B2 TlBr, using the r2SCAN-rVV10 relaxed structure by PBE0 → calculated energy gap 3.09 eV [lab value: band gap 2.68 eV (CsCl type, indirect)]
KCN (Pmmn) by r2SCAN meta-GGA (remark: in the model cell's axes, which needn't be the real crystal's) → elastic tensor component C11 27.7 GPa, elastic tensor component C12 3.8 GPa, elastic tensor component C13 20.2 GPa, elastic tensor component C33 40.0 GPa, elastic tensor component C44 2.9 GPa, elastic tensor component C66 4.6 GPa
tetragonal K₂ZnSn₂Se₆ (P4/ncc), using the r2SCAN-rVV10 relaxed structure by CAM-B3LYP → calculated energy gap 5.12 eV [lab value: K2ZnSn2Se6 (tetragonal): band gap 1.71 eV]
tetragonal FeGa₃ (P4₂/mnm), r2SCAN-optimized structure by LAK → calculated E_g (direct) 1.07 eV
rock-salt YSb by LAK → B_0 58 GPa [lab value: bulk modulus 66 GPa (NaCl type)]
tetragonal BaCuSF (P4/nmm) by MS2 → formation energy -2.08 eV/atom
Zr₂InC MAX phase (P6₃/mmc) by vdW-DF3-opt2 → formation energy -0.78 eV/atom
W5Si3-type V₅Si₃ by HSE06 hybrid DFT → magnetic moment 0.00 μB per atom
alpha-P4S3 (Pnma) by MS2 → mean atomic volume 28.3 Å³/atom [lab value: volume 24.29 Å³/atom (diffraction)]
monoclinic TlAsS₂ (P2₁/c), using the r2SCAN-rVV10 relaxed structure by PBE0 → calculated energy gap 2.84 eV [lab value: band gap 1.8 eV (lorandite)]
triclinic FeGe(OH)₆ (P1) by rev-vdW-DF2 → mean atomic volume 7.6 Å³/atom
L12 FePd3 (Pm-3m) by optB88-vdW → spin contribution to the Fe magnetic moment 3.30 Bohr magnetons, spin contribution to the Pd magnetic moment 0.35 Bohr magnetons [lab value: ordered moment 2.73 μB (Cu3Au type, for Fe, 300 K, neutron diffraction and magnetization), ordered moment 0.34 μB (Cu3Au type, for Pd)]
orthorhombic Sr(N₃)₂ (Fddd) by r2SCAN meta-GGA → atomization energy per atom 4.59 eV/atom
monoclinic BiVO₂(SeO₃)₂ (P2₁/c) by r2SCANh → mean atomic volume 13.8 Å³/atom [lab value: volume 13.71 Å³/atom (293 K, diffraction)]
tetragonal Hf₂Au (I4/mmm) by r2SCAN0 → cell parameter a 3.228 Å, cell length c 11.704 Å [lab value: a = 3.231, c = 11.606 Å (C11b)]
hexagonal Nd₃Ga₃Ge₂O₁₀S₃ (P-62c) by PBE+D3 → cell parameter a 10.082 Å, cell length c 7.354 Å [lab value: a = 10.016, c = 7.337 Å (hexagonal, single crystal)]